{"formula": "Sn2LiAs2", "sg": "R-3m, #166", "xc": "r²SCAN, from the optical spectrum", "conduction-electron plasma energy [eV]": 3.30}
{"formula": "TlZr", "sg": "P4/mmm, #123", "xc": "phonons alone in PBEsol, at 300 K", "electron MFP at 300 K [nm]": 8.9}
{"formula": "Y3LuC4Cl4", "sg": "Cm, #8", "xc": "r²SCAN+rVV10", "theoretical density [g/cc]": 4.50, "formation energy with respect to competing phases [meV/atom]": 37, "cohesion energy [eV per atom]": 6.00, "total DOS at the Fermi energy [per eV per atom]": 0.23}
{"formula": "NH4Cl3", "sg": "R3m, #160", "xc": "evGW0 from r²SCAN", "lowest direct quasiparticle bandgap at the evGW₀ level [eV]": 5.87}
{"formula": "ReAlBi2O8", "sg": "Pm, #6", "xc": "DFT (r2SCAN)", "computed VBM–CBM gap [eV]": 2.59}
{"formula": "CsInCl4", "sg": "Pnma", "xc": "r²SCAN+rVV10", "ΔH_f [eV per atom]": -1.77}
{"formula": "Pd3Zn2O8", "sg": "C2/m, #12", "case": "temperature: 300", "xc": "Boltzmann equation in PET-MAD, on a structure that the potential relaxed and DFT didn't", "off-diagonal fraction κ_OD/κ_L at 300 K (phonon Boltzmann transport, MLFF) [%]": 1, "MLIP-BTE ratio of four-phonon to total scattering for heat-conducting modes at T = 300 K [%]": 7, "phonon mean free path at 50% cumulative lattice thermal conductivity at 300 K (BTE, machine-learning potential) [nm]": 167.8}
{"formula": "AlGa3Ba2", "sg": "Cm, #8", "xc": "DFT (PBEsol)", "product λ⟨ω²⟩ of EPC constant and mean square phonon frequency [meV²]": 48, "logarithmic average phonon frequency ω_log [meV]": 12.9}
{"formula": "Sr2AsBr", "sg": "R-3m", "xc": "DFT (r2SCAN)", "theoretical density [g/cc]": 4.12, "formation energy with respect to competing phases [meV/atom]": -39}
{"formula": "TiCa2O4", "sg": "Pbam, #55", "case": "no spin", "xc": "DFT (r2SCAN)", "ΔH_f [eV per atom]": -3.34}
{"formula": "LaBr4O4Cl", "sg": "P1, #1", "xc": "r²SCAN+rVV10", "ΔH_f [eV per atom]": -0.86}
{"formula": "(C3H9S)2(B12H12)", "sg": "R-3, #148", "xc": "r²SCAN+rVV10", "ΔH_f [eV per atom]": -0.17}
{"formula": "AgSrP", "sg": "P63/mmc, #194", "xc": "DFT (r2SCAN)", "ε_inf": 11.00, "lowest zone-center optical phonon frequency [1/cm]": 77, "top of the phonon spectrum at Γ with the LO–TO correction applied [1/cm]": 275}
{"formula": "TaHg2OF5", "sg": "P1, #1", "xc": "the Bethe-Salpeter equation (on r²SCAN's bands)", "lowest singlet exciton binding energy from the Bethe–Salpeter equation [eV]": 0.939, "E(first bright exciton) − E(S_1) [meV]": 0.000, "energy of the first non-dark singlet exciton relative to the lowest singlet [meV]": 0.000, "total oscillator strength of the lowest bright exciton [per nm³]": 4.75, "polarization-maximized oscillator strength of the lowest bright excitonic transition [per nm³]": 14.2, "singlet–triplet exchange splitting of the lowest exciton [meV]": 846.4}
{"formula": "Pb3CaF8", "sg": "Pm-3m, #221", "xc": "DFT (r2SCAN)", "ΔH_f [eV per atom]": -2.96}
{"formula": "HoScO3", "sg": "Pnma", "xc": "DFT (r2SCAN)", "volume per atom [Å³/atom]": 12.1, "measured": "volume = 12.26 Å³/atom (diffraction)"}
{"formula": "chalcopyrite CaGeN2", "xc": "DFT (r2SCAN)", "maximum thickness-mode coupling k_t² for longitudinal bulk acoustic waves [%]": 9.6, "piezoelectric charge coefficient d_33 along the direction of its maximum [pC/N]": 46.6, "maximum longitudinal piezoelectric constant e_33 [C m⁻²]": 1.72, "largest transverse piezoelectric stress coefficient e31,f of a film clamped in plane [C m⁻²]": 4.25, "piezoelectric voltage coefficient g_33 along the direction of its maximum [mV m/N]": 180.8, "maximum piezoelectric energy-harvesting FOM (e31,f)²/(ε_0ε_r) [GPa]": 96.7}
{"formula": "MgSrLi2Sb2", "sg": "P-3m1, #164", "xc": "r²SCAN, of the electrons alone, at long wavelengths", "RI": 3.179, "birefringence Δn": 0.018}
{"formula": "LiBH3", "sg": "C2/m", "xc": "DFT (PBEsol)", "net magnetization [μ_B/atom]": 0.00}
{"formula": "OsTa", "sg": "Cmmm, #65", "xc": "DFT (r2SCAN)", "ΔH_f [eV per atom]": -0.34}
{"formula": "LiIO2F2", "sg": "Imma", "xc": "r²SCAN+rVV10", "net magnetization [μ_B/atom]": 0.00}
{"formula": "Li2BaCu", "sg": "P-6m2", "xc": "DFT (r2SCAN)", "theoretical density [g/cc]": 2.98, "formation energy with respect to competing phases [meV/atom]": -3, "cohesion energy [eV per atom]": 2.29, "total DOS at the Fermi energy [per eV per atom]": 0.44}
{"formula": "beta-BiI", "sg": "C2/m", "xc": "r²SCAN+rVV10", "m_h* along the heaviest direction [m_e]": 10.45, "energy separation between the highest and second-highest valence bands at the VBM k-point [eV]": 0.50, "smallest splitting between the lowest and next conduction bands near the conduction band minimum [eV]": 0.33, "minimum splitting between the top two valence bands near the VBM [eV]": 0.31}
{"formula": "B2S3", "sg": "P63/mcm, #193", "case": "gap: HSE06, wavelength: 589, thickness: 500", "xc": "DFT (r2SCAN)", "computed Kane energy at the minimum direct band gap [eV]": 0.00}
{"formula": "PtMg", "sg": "P4/mmm, #123", "xc": "DFT (r2SCAN)", "ρ_ph(300 K) along the best-conducting direction (r2SCAN) [μΩ·cm]": 2.11, "resistivity anisotropy ρ_max/ρ_min (r2SCAN)": 1.35, "phonon contribution to the resistivity at 77 K (Ziman formula, r2SCAN meta-GGA) [μΩ·cm]": 0.48, "r2SCAN phonon-limited TCR at 300 K [% per K]": 0.357, "r2SCAN Drude scattering time τ at 300 K [fs]": 36.0, "r2SCAN plasma frequency [eV]": 7.30}
{"formula": "InPo", "sg": "Fm-3m, #225", "xc": "DFT (r2SCAN)", "computed VBM–CBM gap [eV]": 0.00}
{"formula": "CdK2F4", "sg": "I4/mmm, #139", "xc": "HSE06, on the structure from r²SCAN, of the electrons alone, at long wavelengths", "HSE06-calculated refractive-index anisotropy Δn": 0.001, "refractive index from the HSE06 hybrid functional": 1.411}
{"formula": "GeF3", "sg": "P-1, #2", "xc": "DFT (r2SCAN)", "electronic part of the relative permittivity at the r²SCAN level": 2.52}
{"formula": "Cd2Mg2KAs3", "sg": "R-3m, #166", "xc": "DFT (r2SCAN)", "ΔH_f [eV per atom]": -0.60}
{"formula": "GaSbO4", "sg": "P-421m", "case": "wavelength: 1064", "xc": "crystal optics for second-harmonic generation (r²SCAN's bands, shifted to HSE06's gap)", "birefringence value (Δn) at λ = 1064 nm": 0.076, "short-wavelength phase-matching limit of the SHG output [nm]": 425}
{"formula": "BeCdF4", "sg": "I41/a, #88", "xc": "hybrid DFT (HSE06)", "computed VBM–CBM gap [eV]": 6.99}
{"formula": "marcasite-type RuP2", "sg": "Pnnm, #58", "xc": "DFT (r2SCAN)", "volumetric elastic modulus [GPa]": 200, "shear modulus [GPa]": 153, "modulus of elasticity [GPa]": 365}